First-principles data

[PET-OMat-S (machine-learned potential)] CsGa7 [R-3m, #166], +2% [0001] uniaxial strain, lateral dimensions fixed: energy relative to the unstrained cell = 2.022 meV/atom, uniaxial stress, positive in tension = 1.261 GPa
[r2SCAN] inverse Heusler Mn2CoAl [F-43m, #216], (001) plane strained biaxially by +2.4% (remark: doubtful; without LO-TO splitting): top optical phonon = 329 cm⁻¹
[PBE] EuPbS2 [R-3m], -4.5% biaxial strain in the (0001) plane, other dimensions held: mean distance to the nearest neighbour = 2.867 Å, shortest distance from Eu to its first shell of neighbours = 2.842 Å, longest distance from Eu to its first shell of neighbours = 2.842 Å
[rigid-ion Morse (force field)] CrFeO3 [R3c, #161], (0001) plane strained biaxially by +1%: volume = 9.8 Å³ per atom
[PBE] Ta2N [P-31m], +2.4% uniaxial strain along [0001]: density of states within about 0.2 eV of the Fermi level = 0.367 states/eV per atom, uniaxial stress, positive in tension = 7.655 GPa
[LDA] Cd2BiPTe6 [P31m, #157]: density of states within about 0.2 eV of the Fermi level = 0.474 states/eV per atom
[LDA] CuI-V, uniaxial strain ε = -1% along [110]: lowest optical phonon at the zone centre (negative if imaginary) = 37.67 cm⁻¹
[PBE] cubic perovskite MgSnO3: bulk modulus = 154 GPa
[MACE-MPA-0 (machine-learned potential)] Mg2SnO4 [P-3m1, #164]: energy of formation = -2.21 eV per atom
[r2SCAN] SiC [Cm, #8]: energy of formation = 0.18 eV per atom [experimental value: SiC (phase not stated): formation enthalpy = -67 kJ/mol (298 K)]
[PET-OMat-S (machine-learned potential)] AgAu2Sn [Pmm2, #25], uniaxial strain ε = +3.6% along [010]: volume = 19.7 Å³ per atom
[r2SCAN] ordered Sc0.625Al0.375N [R-3m, #166]: energy of formation = -1.86 eV per atom
[PBE+D3(BJ)] HfTe5 [Cmcm, #63]: volume = 32.1 Å³ per atom [experimental value: volume = 32.95 Å³/atom (diffraction)]
[HSE06@PBE] Ba2MgF6 [P-3m1]: calculated band gap = 7.23 eV
[PBEsol] cubic Ag2O [Pn-3m, #224], (001) plane strained biaxially by +0.8%: lowest optical phonon at the zone centre (negative if imaginary) = 42.39 cm⁻¹
[r2SCAN] Cs2MnSe2O6 [R-3m]: largest spin moment on one atom = 4.580 μB
[PBEsol] AlBNP [R3m, #160]: lowest optical phonon at the zone centre (negative if imaginary) = 194.6 cm⁻¹
[revPBE] LuTaSe4 [P-4m2, #115] (remark: doubtful): density of states within about 0.2 eV of the Fermi level = 0.129 states/eV per atom
[WC] VO [Pm-3m, #221], at the lattice parameters of NbO: net moment = 0.10 μB per atom
[PET-OMat-S (machine-learned potential)] Zn2STe [P63mc]: volume = 24.8 Å³ per atom
[PBEsol] MnRu [Pm-3m, #221]: calculated band gap = 0.00 eV
[PBEsol] Cu3NbSe2S2 [Cmm2, #35], (001) plane strained biaxially by +1%: mean electron mass = 1.08 electron masses
[PBE] BaYbPI [R3m]: density = 5.571 g/cm³, mean distance to the nearest neighbour = 3.096 Å, lattice constant a = 4.509 Å, lattice constant c = 23.79 Å, mean distance from the I site to its 6 nearest neighbours = 3.559 Å
[PET-OMat-S (machine-learned potential)] ZnAuAg2 [Pmm2] (remark: without LO-TO splitting): top optical phonon = 173 cm⁻¹
[PET-OMAD-S (machine-learned potential)] In4GaAlP6 [Cm]: bulk modulus = 70 GPa
[PBEsol] SnGeS2Se2, 2D slab, uniaxially strained by +1% along a shortest lattice vector: energy relative to the unstrained cell = 0.730 meV/atom, uniaxial stress, positive in tension = 0.645 N/m
[PBEsol] Li2CuInAs2 [R3m], at 10 GPa: density of states within about 0.2 eV of the Fermi level = 0.042 states/eV per atom
[r2SCAN] SnPbI4 [P2/m, #10] (remark: doubtful: it includes the strain energy of another functional's geometry): energy of formation = -0.81 eV per atom
[SevenNet-0 (machine-learned potential)] CdZnSn2O6 [R3], -0.5% biaxial strain in the (0001) plane: volume = 12.7 Å³ per atom
[B3LYP] Cu2InScO4 [P-3m1, #164]: calculated smallest direct gap = 3.202 eV
[SevenNet-l3i5 (machine-learned potential)] Ba3ZrTi2O9 [P4mm, #99], (001) plane strained biaxially by -2%: energy relative to the unstrained cell = 7.591 meV/atom, mean in-plane stress, positive in tension = -4.074 GPa
[rSCAN] NbTi3Si2Ge2 [Pmmm, #47], under 2.5 GPa: calculated band gap = 0.00 eV